{"formula": "Ce2 N1 O1 Sb1", "sg": "Cmme", "case": "temperature: 300", "xc": "Boltzmann equation in PET-OMat, on a structure that the potential relaxed and DFT didn't", "wave-like tunneling fraction of κL at 300 K from the Boltzmann transport equation with a machine learning potential [%]": 3, "proportion of heat-carrying phonon scattering due to 4-phonon interactions at 300 K (Peierls-Boltzmann equation, machine-learning force field) [%]": 11, "phonon mean free path at 50% cumulative lattice thermal conductivity at 300 K (BTE, machine-learning potential) [nm]": 15.6}
{"formula": "Br3 Cl1 S1", "sg": "Pc", "xc": "r2SCAN+rVV10", "theoretical density [g cm⁻³]": 3.38, "cohesive energy (E_coh) [eV/atom]": 1.84}
{"formula": "Fe2 In1 Pd5", "sg": "P4/mmm", "xc": "r2SCAN", "site magnetic moment (max.) [Bohr magnetons]": 3.39, "saturation magnetic polarisation Js [T]": 0.75, "absolute value of the spin polarization at EF [%]": 49, "min(E_non-FM) − EFM [meV per magnetic atom]": 6}
{"formula": "In1 Sc2 Tc1", "sg": "P4/mmm", "xc": "phonons alone in PBEsol, at 300 K", "300 K mean free path of conduction electrons [nm]": 5.0}
{"formula": "Lu5Ir2", "sg": "C2/c", "xc": "r2SCAN+rVV10", "plasma frequency maximized over polarization directions [eV]": 2.02, "difference between the maximum and minimum plasma frequencies [eV]": 0.57}
{"formula": "H1 In1 O2", "sg": "Pmn2_1", "xc": "HSE06", "calculated smallest direct band-gap energy Eg,dir [eV]": 3.53, "lab value": "optical gap 3.7 eV (at an unstated temperature, by diffuse reflectance, on a powder)"}
{"formula": "In1 Pd2 Te1", "sg": "Fm-3m", "xc": "r2SCAN+rVV10, from the optical spectrum", "free-carrier plasma energy [eV]": 4.69}
{"formula": "Nd4Ti4O9Se5", "sg": "P4/mmm", "xc": "r2SCAN", "formation energy per atom [eV/atom]": -2.9}
{"formula": "double perovskite Cs2AgInBr6", "xc": "r2SCAN+rVV10", "volume [A^3/atom]": 33}
{"formula": "Cl1 Dy1 H2 O2", "sg": "P2_1/m", "xc": "r2SCAN", "energy separation from the first inflection point to the first maximum [eV]": 0.4}
{"formula": "Tl2SiSe3", "sg": "P-1", "xc": "r2SCAN+rVV10", "theoretical density [g cm⁻³]": 6.53, "ΔE vs. competing phases [meV atom⁻¹]": -7, "cohesive energy (E_coh) [eV/atom]": 3.49, "lab value": "density 6.49 g/cm³ (triclinic, X-ray density)"}
{"formula": "Cr2 K1 O8 Sc1", "sg": "C2/m", "xc": "r2SCAN", "volume [A^3/atom]": 16}